Task: estimate the HSE06 result for SrMg4La (F-43m).
Answer: average DOS within approximately ±0.4 eV of the Fermi level 0.663 states/eV per atom

Task: estimate the LDA result for L12 MnPt3 (Pm-3m).
Answer: average DOS within approximately ±0.4 eV of the Fermi level 0.913 states/eV per atom, degree of spin polarisation around EF 43.62 % and maximum spin magnetic moment on a single atom 3.558 μB
Experiment gives it an ordered moment of 3.6 μB (for Mn).

Q: What does r2SCAN+rVV10 give for ScHf4In5 (P4/mmm)?
A: The average DOS within approximately ±0.4 eV of the Fermi level is 0.621 states/eV per atom.

Q: What does HSE06 give for a neutral V vacancy (site 1 of 4) in V8GaC4 (P-1) (26-atom cell)?
A: The average DOS within approximately ±0.4 eV of the Fermi level is 0.459 states/eV per atom.

Q: What does r2SCAN+SOC give for a substitutional Ge impurity at the Si site (site 2 of 3) in VNi2Si3 (R3m) (site fraction 1/12)?
A: The average DOS within approximately ±0.4 eV of the Fermi level is 0.496 states/eV per atom.

Task: estimate the LDA result for a neutral La vacancy in CaLa2Cu4Si4 (Immm) (33-atom cell).
Answer: average DOS within approximately ±0.4 eV of the Fermi level 0.469 states/eV per atom

Task: estimate the MGGAC result for a substitutional In impurity at the Zn site in Ag5ZnSb (P4/mmm) (25% In-doped) (remark: doubtful).
Answer: average DOS within approximately ±0.4 eV of the Fermi level 0.320 states/eV per atom

Task: estimate the HSE12s result for a substitutional Hf impurity at the Ti site (site 2 of 2) in Ti2AgAl3 (P3m1) (site fraction 1/8).
Answer: average DOS within approximately ±0.4 eV of the Fermi level 0.474 states/eV per atom

Task: estimate the HSE06 result for a neutral Ru interstitial in La2RuSi (R3m) (28-atom cell) (remark: doubtful: the average over energy may be far from the value at the Fermi level itself, and can even change the other way).
Answer: average DOS within approximately ±0.4 eV of the Fermi level 0.746 states/eV per atom

Q: What does PBEsol give for Sb substituting for In (site 1 of 2) in In3Ga2Te5 (C2/m) (11.1% Sb)?
A: The average DOS within approximately ±0.4 eV of the Fermi level is 0.420 states/eV per atom.

Q: What does HSE06 give for Sr5In3 (Fmmm)?
A: The average DOS within approximately ±0.4 eV of the Fermi level is 0.792 states/eV per atom.

Q: What does HSE06 give for a substitutional S impurity at the N site (site 4 of 4) in Ti5VN3 (Cmmm) (site fraction 1/12)?
A: The average DOS within approximately ±0.4 eV of the Fermi level is 0.384 states/eV per atom.

Q: What does r2SCAN+D3(BJ)+SOC give for neutral Sc on the Sb site in Sc10Sb3As3 (P-62m) (simulation box of 32 atoms)?
A: The average DOS within approximately ±0.4 eV of the Fermi level is 0.855 states/eV per atom.

Q: What does PBEsol give for a neutral missing Pd atom in SrPdIn (P-6m2) (simulation box of 36 atoms)?
A: The average DOS within approximately ±0.4 eV of the Fermi level is 0.647 states/eV per atom.

Q: What does SOGGA give for Mg substituting for Ti in Ti2PdZn (I4/mmm) (1 in 18)?
A: The average DOS within approximately ±0.4 eV of the Fermi level is 1.090 states/eV per atom.

Task: estimate the HSE06 result for a substitutional Pt impurity at the Pd site (next to 6 Cu and 8 Pd) in Pd7Cu4Ga (P-3m1) (site fraction 1/21).
Answer: average DOS within approximately ±0.4 eV of the Fermi level 0.297 states/eV per atom